First-principles data

Within hybrid DFT (HSE06), MgAg2SiSSe3 (Cm) is found to have a lattice constant a of 8.013 Å, a lattice constant b of 8.118 Å, a lattice constant c of 7.202 Å, a density of 4.563 g/cm³, a mean distance to the nearest neighbour of 2.342 Å and a β of the conventional cell of 123.4 °.

AlSiP (P3m1) was studied in DFT (r2SCAN), where its lowest optical phonon at the zone centre (negative if imaginary) equals 100.4 cm⁻¹, its mean lattice thermal conductivity at 300 K equals 92.76 W/(m K), its lattice thermal conductivity across the c axis at 300 K equals 96.91 W/(m K), its lattice thermal conductivity along the c axis at 300 K equals 84.47 W/(m K) and its mean lattice thermal conductivity at 300 K with a single isotope of each element equals 94.33 W/(m K).

Within DFT-PBEsol, Sr6SnSiNF (F-43m) is found to have an energy of formation of -1.1 eV per atom.

Fe7Al2 (P-3m1) (under biaxial strain of +3.6% in the (0001) plane, other dimensions fixed) was studied in EAM (force field) (remark: without LO-TO splitting), where its top optical phonon equals 309 cm⁻¹.

VMoSi3Ge (Cm) (biaxial ε∥ = +3%, (100) plane) was studied in DFT-PBEsol, where its volume equals 14 Å³ per atom.

YPt2Sn (Fm-3m) was studied in DFT (r2SCAN), where its volume equals 19 Å³ per atom.

Within DFT-PBEsol, In2Ga3As3P2 (R3m) is found to have a volume of 24 Å³ per atom.

Experimentally, Al0.5Ga0.5Sb (alloy, F-43m) has a Knoop hardness of 335 kgf/mm², or 3.29 GPa (polycrystal). Within PET-OMat-S (machine-learned potential), GaAlSb2 (Pmn2_1) is found to have a shear modulus (Hill average) of 27.99 GPa, a Young's modulus (Hill average) of 69.68 GPa, a Poisson's ratio (Hill average) of 0.245, a Vickers hardness (empirical estimate) of 4.226 GPa, a longitudinal speed of sound in a polycrystal of 4.205 km/s and a transverse speed of sound in a polycrystal of 2.444 km/s.

Within WC, RbSrBi (P4/nmm) (remark: doubtful) is found to have a hole mass (harmonic mean over directions) of 1.007 m_e.

Experiment gives unstrained KNbO3 (orthorhombic perovskite, Amm2) a highest zone-centre phonon of 600 cm⁻¹ (ceramic, 300 K, Raman). orthorhombic perovskite KNbO3 (under biaxial strain of +1.6% in the (010) plane, other dimensions fixed) was studied in DFT-PBEsol (remark: without LO-TO splitting), where its top optical phonon equals 585 cm⁻¹.

Within DFT (r2SCAN), Cd3S2Te (P6_3mc) is found to have a computed band gap of 0.3 eV.

Within DFT-PBEsol, NaIn3P2Te2 (P-4m2) (biaxial ε∥ = -1%, (001) plane) is found to have a lowest optical phonon at the zone centre (negative if imaginary) of 18.37 cm⁻¹.

Ta2V3N5 (P-6m2) was studied in hybrid DFT (HSE06), where its energy of formation equals -1.2 eV per atom.

Nb5Ge (Cmmm) was studied in OFR2 (remark: doubtful: it includes the strain energy of another functional's geometry), where its energy of formation equals -0.2 eV per atom.

MgPSe (Pmn2_1) was studied in DFT-PBEsol, where its density of states within about 0.2 eV of the Fermi level equals 0.337 states/eV per atom, its shear modulus (Hill average) equals 26.98 GPa, its Young's modulus (Hill average) equals 69.77 GPa, its Drude plasma energy (mean over directions) equals 3.403 eV, its resistivity times mean free path, ρλ (mean over directions) equals 24.98 10⁻¹⁶ Ω m² and its Poisson's ratio (Hill average) equals 0.293.

Within DFT-PBEsol, Sr2Bi3 (Immm) is found to have an elastic Debye temperature of 157.6 K.

Within DFT (r2SCAN), ScYN2 (Pmmn) is found to have a volume of 13 Å³ per atom.

Within PBEsol0, BaSr4N2Te2 (C2/m) is found to have a volume of 31 Å³ per atom.

ScSbSe3 (P21/m) was studied in PET-OMAD-S+D3(BJ) (machine-learned potential) (remark: doubtful), where its mean lattice thermal conductivity at 300 K equals 2.136 W/(m K) and its mean lattice thermal conductivity at 300 K with a single isotope of each element equals 2.148 W/(m K).

Within DFT (r2SCAN), TiNbGe (Ima2) is found to have a density of states within about 0.2 eV of the Fermi level of 0.586 states/eV per atom, a Drude plasma energy (mean over directions) of 3.635 eV and a resistivity times mean free path, ρλ (mean over directions) of 14.42 10⁻¹⁶ Ω m².

K2Li2TiSe4 (C222) was studied in SevenNet-0 (machine-learned potential) (remark: without LO-TO splitting), where its top optical phonon equals 393 cm⁻¹.

Within rVV10, HgGaF4 (P-1) is found to have a computed band gap of 2.3 eV.

Within MN12-SX, HfSiC2 (P3m1) is found to have a computed band gap of 2.1 eV.

MoW2N3 (Cm) was studied in PBEsol+DMFT, where its largest lasting moment of a d shell in the paramagnet equals 0.133 μB, its largest instantaneous moment of a d shell equals 1.708 μB and its mass enhancement of the quasiparticles equals 1.058.